DFT results

formula, symmetry, case, theory, remark, volume [Å³/atom], experimental value
ScPtPd₂ intermetallic, #123, P = 15 GPa, rev-vdW-DF2, -, 14.7, -
BaPdCdGa, R3m, -2% uniaxial strain along [0001], PET-OMAD-S (machine-learned potential), -, 25.4, -
KLi₂Sb (potassium lithium antimonide), #225, -, PET-OMat-S (machine-learned potential), -, 23.5, -
MgZnS₂ (magnesium zinc sulfide), #122, -, r²SCAN, -, 21.1, -
NaIrTe₂ (sodium iridium telluride), #194, -0.75% biaxial strain parallel to (0001), GGA-PBEsol, -, 25.5, -
Ag₂InGaTe₄ (silver indium gallium telluride), #82, P = 8 GPa, rev-vdW-DF2, -, 29.0, -
Sc₈Se₇S₅, #5, -, r²SCAN, -, 23.0, -
PtAg3, Pm-3m, at 4 GPa, OFR2, -, 15.8, -
Sc₂GaC (scandium gallium carbide), #160, -, rMS-RPBEl, -, 17.6, -
Ti₄Cu₃Hg intermetallic, #139, -, HSE, -, 15.3, -
CaSnTe2, P4/mmm, -, r²SCAN, -, 32.6, -
HfPtSi (hafnium platinum silicide), #216, P = 5 GPa, r²SCAN, -, 18.1, HfPtSi (Pnma) at ambient pressure: volume = 15.91 Å³/atom (diffraction)
NaAcTe2, P63/mmc, -, r²SCAN, -, 38.4, -
KAuO₂ (potassium gold oxide), #63, +1.5% biaxial strain parallel to (001), optPBE-vdW, -, 20.0, unstrained KAuO2 (Pmmm): volume = 15.75 Å³/atom (diffraction)
Ga₃AlN₄ (gallium aluminum nitride), #215, -0.8% axial strain in the [001] direction, GFN1-xTB (tight binding), -, 12.7, -
BaSrZn₂SiGa, #156, -, WC, -, 25.1, -
Sc4CS3, Cmmm, -, GGA-PBEsol, -, 16.0, -
MgZr₃Pt₂AgAl₂, #38, -, HSEsol, -, 18.0, -
Zr₂TiCu intermetallic, #123, +3% biaxial strain parallel to (100), SevenNet-0 (machine-learned potential), -, 19.5, -
KNa₃S₂ (potassium sodium sulfide), #115, -, PET-OMat-S (machine-learned potential), -, 26.5, -
LaCo₂Si (lanthanum cobalt silicide), #166, -, HISS, -, 16.6, -
Ca₂OSe, #122, -, HSE, -, 22.0, -
Mg4MnSe2Te3, Imm2, -, r²SCAN, not the ground state, 30.3, -
ZnAlSbSe, #160, -, r2SCAN+D3(BJ)-ATM, -, 25.9, -